First-principles data

LaCrGe₃ (space group P6₃/mmc) was studied in DFT-LDA, where its net spin moment equals 0.24 Bohr magnetons per atom. Experimentally, it has a saturation moment per atom of 0.25 μB (hexagonal).
Within r2SCAN meta-GGA, Li₃Ag₂CrF₈ (space group R-3m) is found to have a net spin moment of 0.21 Bohr magnetons per atom.
MnCoRh₆ (space group P4/mmm) (keeping the MnCoPt₆ lattice) was studied in DFT (PBEsol), where its net spin moment equals 0.76 Bohr magnetons per atom.
Co₂Ni₂Cu (space group R3m) ((0001) plane strained biaxially by +1.5%) was studied in r2SCAN meta-GGA, where its net spin moment equals 0.98 Bohr magnetons per atom.
Gd₃AlC (space group Pm-3m) was studied in DFT (PBE), where its net spin moment equals 4.25 Bohr magnetons per atom.
Within DFT-LDA, CoAu₂Cu (space group C2/m) ((100) plane strained biaxially by -1%) is found to have a net spin moment of 0.40 Bohr magnetons per atom.
Within DFT-LDA, ErV₂CoH₆ (space group Amm2) (remark: not the ground state) is found to have a net spin moment of 0.24 Bohr magnetons per atom.
AgHgFeF₆ (space group P-31c) was studied in r2SCAN meta-GGA, where its net spin moment equals 0.00 Bohr magnetons per atom.
ZrMo₂ReS₈ (space group P3m1) was studied in DFT-LDA, where its net spin moment equals 0.02 Bohr magnetons per atom.
Within rev-vdW-DF2, CrAlO₂Cl₂ (space group Pmm2) is found to have a net spin moment of 0.50 Bohr magnetons per atom.
Within HSE06 hybrid DFT, LaCo₂BiO₆ (space group R32) (keeping the LaTi₂BiO₆ lattice) is found to have a net spin moment of 0.40 Bohr magnetons per atom.
Sr₂TiFeO₆ (space group P4/mmm) (keeping the Sr₂RuFeO₆ lattice) was studied in rVV10, where its net spin moment equals 0.33 Bohr magnetons per atom.
Within DFT (PBEsol), Nb2TiVS8 (space group Cm) is found to have a net spin moment of 0.08 Bohr magnetons per atom.
VS2 (space group Pa-3) was studied in DFT (PBEsol), where its net spin moment equals 0.47 Bohr magnetons per atom.
Within r2SCAN meta-GGA, Mn3Fe3O8 (space group R-3m) (remark: not the ground state) is found to have a net spin moment of 1.94 Bohr magnetons per atom.
Within PBE+U, Na₂Ni₃NbO₈ (space group R-3m) is found to have a net spin moment of 0.21 Bohr magnetons per atom.